First-principles data

According to DFT (PBEsol), a $\mathrm{Ti_{Pt}}^{0}$ center in tetragonal Ti$_{4}$Pt$_{4}$GeSi$_{3}$ (I$\bar{4}$2m) (24 atoms per supercell) (remark: doubtful: the moment doesn't fit the electron count, so bands are partly filled on this k-mesh) has a cell spin magnetic moment of 3.736 μ_B and a highest spin magnetic moment among all atomic sites of 1.068 μ_B. According to HSE06+SOC, rhombohedral CaMgSc$_{4}$O$_{8}$ (R3m) has a calculated largest energy gap near the Fermi level of 5.669 eV and a calculated HOMO-LUMO gap of 5.669 eV. At the SevenNet-l3i5 (machine-learned potential) level, trigonal ZrCo$_{2}$P$_{2}$ (P$\bar{3}$m1) (remark: without LO-TO splitting) shows a highest optical phonon frequency at Γ of 386 cm-1. According to SevenNet-l3i5 (machine-learned potential), the (10$\bar{1}$0) surface plane of Ti$_{2}$InN MAX phase (13.2-Å-thick slab) has a surface energy γ of 1.4 J/m^2. At the r2SCAN meta-GGA level, a $\mathrm{Va_{O}}^{0}$ center (site 2 of 2) in trigonal magnesium carbonate (P321) (45 atoms per supercell) shows an average outward relaxation of the first-neighbor shell around the defect of -0.195 Å and a maximum atomic displacement in the host lattice of 0.231 Å. According to DFT (PBEsol), the (110) surface plane of orthorhombic Mn$_{5}$Fe$_{2}$Ni$_{3}$ (Cmmm) (6.9-Å-thick slab) (remark: doubtful) has an average DOS within approximately ±0.2 eV of the Fermi level of 1.016 states/eV per atom, a spin polarization near the Fermi level of 17.84 % and a highest spin magnetic moment among all atomic sites of 3.657 μ_B. At the r2SCAN meta-GGA level, the (110) surface plane of tetragonal Nb$_{4}$Mo (I4/m) (15.4-Å-thick slab) shows a ⟨d$_{NN}$⟩ of 2.736 Å, a geometric slab thickness excluding atomic radii of 14.03 Å and a shortest interatomic distance of 2.581 Å. At the r2SCAN meta-GGA level, Cu substituting for Ag in AgAl3As2Te2 (P-4m2) (1 in 4) shows a substitution energy of 0.1 eV. At the r2SCAN meta-GGA level, a neutral Cu vacancy in RuCo2CuAl4 (R-3m) (32-atom cell) shows an average outward relaxation of the first-neighbor shell around the defect of -0.125 Å and a maximum atomic displacement in the host lattice of 0.138 Å. At the HISS level, tetragonal YSc$_{2}$Pt$_{9}$ (P4/mmm) shows an average DOS within approximately ±0.4 eV of the Fermi level of 0.507 states/eV per atom. At the SevenNet-l3i5 (machine-learned potential) level, B2 HfRu shows a V/N of 17 A^3/atom. Experimentally, it has a volume of 16.90 Å³/atom (diffraction). At the r2SCAN+SOC level, the (100) surface of LaZn3Si (I4mm) (8.3 Å film) (remark: doubtful: it includes the strain energy of another functional's geometry) shows a surface energy γ of 1.3 J/m^2. At the DFT (PBEsol) level, tetragonal Ba$_{2}$Au$_{4}$AlGe$_{3}$ (P$\bar{4}$m2) shows a ΔE$_{f}$ of -0.6 eV per atom. According to DFT (PBEsol), the (001) surface of Hf2CoNi6 (C2/m) (17.8 Å film) has a surface energy γ of 2.5 J/m^2. At the DFT (PBEsol) level, Ti6RuCu5 (Cmm2) shows a V/N of 14 A^3/atom. At the DFT (PBEsol) level, a $\mathrm{Va_{Al}}^{0}$ center (site 1 of 2) in tetragonal Ti$_{5}$CuAl$_{4}$ (P4/mmm) (40 atoms per supercell) shows an average DOS within approximately ±0.4 eV of the Fermi level of 0.929 states/eV per atom. According to HSE06 hybrid DFT, the (010) surface plane of orthorhombic YAlN$_{2}$ (Pna2$_{1}$) (10.5-Å-thick slab) has an electron affinity of 1.5 eV. At the MACE-MPA-0 (machine-learned potential) level, Co2AgNi6Cu6 (Fmm2) shows a ΔE$_{f}$ of 0.1 eV per atom. According to r2SCAN meta-GGA, a $\mathrm{Sn_{i}}^{0}$ center in trigonal SnGe$_{4}$Si$_{7}$ (P3m1) (36 atoms per supercell) has a maximum atomic displacement in the host lattice of 1.379 Å. According to r2SCAN meta-GGA, a $\mathrm{Lu_{Ca}}$ center in davemaoite (calcium metasilicate) (Pm$\bar{3}$m) (1 out of 8) has a length of lattice vector a of 3.587 Å, an average distance from the dopant site to its 12 nearest neighbors of 2.497 Å and a per-atom volume change ΔV/V$_{0}$ of 1.321 %. According to HSE06 hybrid DFT, a $\mathrm{Va_{Na}}^{0}$ center (5-fold site) in monoclinic Na$_{3}$Tl$_{2}$Br$_{5}$ (C2/m) (30 atoms per supercell) has a calculated largest energy gap near the Fermi level of 4.243 eV and a calculated HOMO-LUMO gap of 0.000 eV. At the PET-MAD-S 1.6 (machine-learned potential) level, tetragonal Fr$_{2}$TaOCl$_{5}$ (I4mm) shows a B$_{0}$ of 15 GPa. According to vdW-DF-cx, the (100) surface of SrIr2SnSb (P4/nmm) (8.8 Å film) has a calculated electronic band gap of 0.0 eV. According to MACE-MPA-0 (machine-learned potential), In3Al2B3P8 (P222) has a S-wave velocity of the polycrystalline material of 3.049 km/s and a Debye temperature (elastic) of 381.4 K. At the TM level, monoclinic Mg$_{3}$CuS$_{2}$Te$_{2}$ (C2) shows a calculated electronic band gap of 0.0 eV. At the PBEsol+DMFT level, a $\mathrm{Va_{Co}}^{0}$ center (11-fold site) in hexagonal CaCo$_{6}$Sb$_{4}$ (P$\bar{6}$m2) (33 atoms per supercell) shows a largest screened d-shell local moment in the paramagnetic phase of 0.463 μ_B and a largest instantaneous d-electron local moment of 1.474 μ_B. At the HSE06 hybrid DFT level, InGaAl4As6 (Cm) shows an average nearest-neighbor distance around As (CN = 4) of 2.489 Å. At the PET-OMat-S (machine-learned potential) level, the (100) surface plane of tetragonal Pd$_{2}$AuGa$_{2}$ (P4/mbm) (7.1-Å-thick slab) shows a surface energy γ of 1.1 J/m^2. According to HSE06 hybrid DFT, the (010) surface plane of monoclinic Ga$_{4}$AlP$_{3}$Sb$_{2}$ (Cm) (4.0-Å-thick slab) has a calculated electronic band gap of 2.3 eV. According to r2SCAN+SOC, Ba2TaAs3 (Cmcm) has an average DOS within approximately ±0.4 eV of the Fermi level of 0.245 states/eV per atom. At the r2SCAN+SOC level, the (10$\bar{1}$0) surface plane of hexagonal Sc$_{6}$MoAs$_{2}$ (P$\bar{6}$2m) (18.8-Å-thick slab) shows a surface energy γ of 1.0 J/m^2. At the r2SCAN+SOC level, monoclinic Y$_{4}$PSe$_{2}$S (P2/m) shows an average DOS within approximately ±0.4 eV of the Fermi level of 0.363 states/eV per atom.